{"formula": "InBi2O4Br", "sg": "P4/mmm", "xc": "DFT-HSE06", "volume [Å³/atom]": 17}
{"formula": "barium vanadium oxide Ba3V2O8", "sg": "R-3m", "xc": "revPBE0", "volume [Å³/atom]": 16, "experiment": "volume 15.88 Å³/atom (diffraction)"}
{"formula": "CuAl2-type CuIn2", "sg": "I4/mcm", "xc": "PET-OMat-S (machine-learned potential)", "volume [Å³/atom]": 20}
{"formula": "cesium gallium scandium oxide Cs2GaScO4", "sg": "P2/m", "xc": "DFT-PBEsol", "volume [Å³/atom]": 15}
{"formula": "Zn2CdS2Se", "sg": "Cmc2_1", "xc": "DFT-r2SCAN", "volume [Å³/atom]": 22}
{"formula": "ordered Cd0.5Hg0.25Zn0.25Se", "sg": "Cm", "case": "under biaxial strain of +0.8% in the (001) plane", "xc": "Stillinger-Weber (force field)", "volume [Å³/atom]": 27}
{"formula": "zinc gallium selenide ZnGa2Se4", "sg": "P-42m", "xc": "DFT-PBEsol", "volume [Å³/atom]": 24}
{"formula": "HfZr2Se3Te3", "sg": "P3m1", "xc": "r²SCAN+D3(BJ)", "volume [Å³/atom]": 28}
{"formula": "intermetallic Ir7Sn", "sg": "Fm-3m", "xc": "SOGGA", "volume [Å³/atom]": 14}
{"formula": "calcium lanthanum iron carbide CaLaFe2C2", "sg": "Imma", "xc": "BEEF-vdW", "volume [Å³/atom]": 17}
{"formula": "ordered Cd0.5Zn0.5S", "sg": "P-4m2", "case": "+0.8% [001] uniaxial strain", "xc": "DFT-r2SCAN", "volume [Å³/atom]": 22}
{"formula": "calcium cadmium zinc telluride CaCd2ZnTe4", "sg": "R3m", "xc": "DFT-r2SCAN", "volume [Å³/atom]": 36}
{"formula": "sodium thorium arsenide Na2ThAs2", "sg": "P-3m1", "xc": "DFT-r2SCAN", "volume [Å³/atom]": 26}
{"formula": "AgSn", "sg": "P4/nmm", "xc": "DFT-PBEsol", "volume [Å³/atom]": 21}
{"formula": "ordered Hg0.25Zn0.75S0.25Te0.75", "sg": "P3m1", "xc": "MACE-MPA-0 (machine-learned potential)", "volume [Å³/atom]": 29}
{"formula": "Mg2Hg3S4Te", "sg": "R3m", "xc": "DFT-PBEsol", "volume [Å³/atom]": 26}
{"formula": "CrTiSi3C5", "sg": "P3m1", "case": "+1% biaxial strain in the (0001) plane", "xc": "DFT-PBEsol", "volume [Å³/atom]": 11}
{"formula": "Ca2PdAgP2", "sg": "P-6m2", "xc": "DFT-r2SCAN", "volume [Å³/atom]": 20}
{"formula": "Al", "sg": "Cmcm", "xc": "rVV10", "volume [Å³/atom]": 18, "experiment": "Al (Fm-3m): volume 16.60 Å³/atom (diffraction)"}
{"formula": "ZrNbSi2As2", "sg": "P4mm", "xc": "r²SCAN+SOC", "volume [Å³/atom]": 17}
{"formula": "ZnCd5Se6", "sg": "P31m", "xc": "Stillinger-Weber (force field)", "volume [Å³/atom]": 27}
{"formula": "titanium tungsten ruthenium carbide TiWRuC", "sg": "P-6m2", "xc": "DFT (LDA)", "volume [Å³/atom]": 12}
{"formula": "intermetallic AgCuIn", "sg": "I4mm", "case": "under biaxial strain of -4.5% in the (100) plane", "xc": "r²SCAN+SOC", "volume [Å³/atom]": 17}
{"formula": "intermetallic TiNbPd4", "sg": "Cmmm", "xc": "DFT-HSE06", "volume [Å³/atom]": 15}
{"formula": "intermetallic MnNi2Al3", "sg": "P4/mmm", "xc": "AM05", "volume [Å³/atom]": 12}
{"formula": "intermetallic NbAg4", "sg": "I4/m", "xc": "DFT-r2SCAN", "volume [Å³/atom]": 17}
{"formula": "tin gallium oxide Sn2GaO", "sg": "R3m", "xc": "r²SCAN+D3(BJ)-ATM", "volume [Å³/atom]": 20}
{"formula": "BaFBr", "sg": "P-6m2", "xc": "r²SCAN-L", "volume [Å³/atom]": 27, "experiment": "BaFBr (P4/nmm): volume 25.20 Å³/atom (diffraction)"}
{"formula": "Y2ScRh3", "sg": "P4/mmm", "xc": "DFT-r2SCAN", "volume [Å³/atom]": 19}
{"formula": "intermetallic ScNbMn2", "sg": "P4/mmm", "xc": "r²SCAN+rVV10", "volume [Å³/atom]": 17}
{"formula": "orthorhombic LaYO3", "sg": "Pnma", "case": "under biaxial strain of -1.2% in the (001) plane", "xc": "DFT-r2SCAN", "volume [Å³/atom]": 15}
{"formula": "1T-HfSe2", "case": "-1% [0001] uniaxial strain", "xc": "PET-OMat-S+D3(BJ) (machine-learned potential)", "volume [Å³/atom]": 24}